{"formula": "TiMoPd", "sg": "P4/nmm, #129", "xc": "hybrid DFT (HSE06)", "density of states N(E) averaged over approximately EF ± 0.2 eV [states/eV per atom]": 0.461, "Voigt–Reuss–Hill shear modulus [GPa]": 81.87, "Young's modulus E in the Hill approximation [GPa]": 214.7, "elastic stiffness constant C11 [GPa]": 314.7, "elastic stiffness constant C12 [GPa]": 135.2, "elastic stiffness constant C13 [GPa]": 145.2}
{"formula": "Li2O", "sg": "Pnma, #62", "case": "-2.4% biaxial strain in the (001) plane", "measured": "unstrained Li2O (antifluorite, Fm-3m): highest zone-centre phonon 520 cm⁻¹ (powder, Raman spectroscopy)", "xc": "DFT-PBEsol", "remark": "without LO-TO splitting", "ω_max(Γ) [cm-1]": 684}
{"formula": "PdCu3", "sg": "P6_3/mmc, #194", "xc": "DFT (LDA)", "formation energy [eV/atom]": -0.09}
{"formula": "Mg3PI3", "sg": "Pm, #6", "xc": "DFT (r2SCAN)", "calculated E_gap [eV]": 2.98}
{"formula": "Y2Ni2Ga", "sg": "Immm, #71", "case": "+0.75% biaxial strain in the (001) plane", "xc": "DFT-PBEsol", "density of states N(E) averaged over approximately EF ± 0.2 eV [states/eV per atom]": 0.696, "strain-induced change in total energy [meV atom⁻¹]": 0.994, "average in-plane stress (tensile positive) [GPa]": 1.176}
{"formula": "SbTeSe", "sg": "C2/m, #12", "xc": "DFT (r2SCAN)", "remark": "doubtful: the gap is so narrow that the bands may be inverted", "average electron effective mass [m_e]": 0.20}
{"formula": "LaRuGe", "sg": "P4/nmm, #129", "xc": "DFT (r2SCAN)", "electron-phonon resistivity at 300 K [μΩ·cm]": 71.6}
{"formula": "moganite (SiO2)", "sg": "C2/c, #15", "case": "+1.5% biaxial strain in the (100) plane", "xc": "r2SCAN+rVV10", "strain-induced change in total energy [meV atom⁻¹]": 1.163, "average in-plane stress (tensile positive) [GPa]": 0.986}
{"formula": "MgCoGa", "sg": "I4mm, #107", "xc": "hybrid DFT (HSE06)", "remark": "doubtful; without LO-TO splitting", "ω_max(Γ) [cm-1]": 278}
{"formula": "Ca3Zn3S4Te2", "sg": "P3m1, #156", "xc": "PET-OMat-S (machine-learned potential)", "formation energy [eV/atom]": -1.02}
{"formula": "MgZn2O3", "sg": "P3m1", "case": "+1.5% biaxial strain in the (0001) plane", "xc": "DFT-PBEsol", "remark": "without LO-TO splitting", "ω_max(Γ) [cm-1]": 570}
{"formula": "HfGe", "sg": "Cmcm, #63", "xc": "TM", "remark": "doubtful", "Fermi-surface average of vF [10⁵ m/s]": 4.629}
{"formula": "SrCaRu2SiGe", "sg": "P4mm, #99", "xc": "optB88-vdW", "density of states N(E) averaged over approximately EF ± 0.4 eV [states/eV per atom]": 0.437}
{"formula": "Y4Al3GaO12", "sg": "P-1", "xc": "B3LYP", "calculated E_gap [eV]": 7.43}
{"formula": "CaIn2Te4", "sg": "I4/m, #87", "xc": "PET-OMAD-S (machine-learned potential)", "K0 [GPa]": 19}
{"formula": "SrPbBr4", "sg": "P4/mmm, #123", "xc": "PET-OMAD-S (machine-learned potential)", "formation energy [eV/atom]": -1.64}
{"formula": "Mg2Al2Te4Se", "sg": "P-3m1", "case": "+1% uniaxial strain along [1-100], other dimensions held", "xc": "r2SCAN+D3(BJ)", "frequency of the lowest Γ-point optical mode (negative values denote imaginary frequencies) [cm-1]": 27.99}
{"formula": "Ca2RhN2", "sg": "I4/mmm, #139", "xc": "PBEsol+DMFT", "calculated E_gap [eV]": 0.00}
{"formula": "AgPd3Al3", "sg": "Imm2", "xc": "PET-OMAD-S (machine-learned potential)", "vt (polycrystal) [km/s]": 2.104, "θD^el [K]": 287.4}
{"formula": "Ba2Li2CoO2Se2", "sg": "I4/mmm, #139", "xc": "DFT (r2SCAN)", "remark": "doubtful: the cell isn't fully relaxed", "density of states N(E) averaged over approximately EF ± 0.2 eV [states/eV per atom]": 0.064, "spin polarization near the Fermi level [%]": -29.59, "maximum atom-resolved spin moment [Bohr magnetons]": 2.459}
{"formula": "MnAl2", "sg": "P4/mmm, #123", "xc": "hybrid DFT (HSE06)", "total magnetic moment per atom [μB per atom]": 1.01}
{"formula": "Co6CuRuAl4", "sg": "I4mm, #107", "xc": "DFT-PBEsol", "K0 [GPa]": 188}
{"formula": "Al4BAs5", "sg": "R3m, #160", "xc": "hybrid DFT (HSE06)", "calculated Eg (direct) [eV]": 1.066, "harmonic average of the effective mass of holes over crystal directions [m_e]": 0.232}
{"formula": "A15 Ti3Ir", "case": "+3.6% biaxial strain in the (001) plane", "measured": "unstrained Ti3Ir (Pm-3n): volume 15.64 Å³/atom (diffraction)", "xc": "hybrid DFT (HSE06)", "volume [Å3/atom]": 15.6}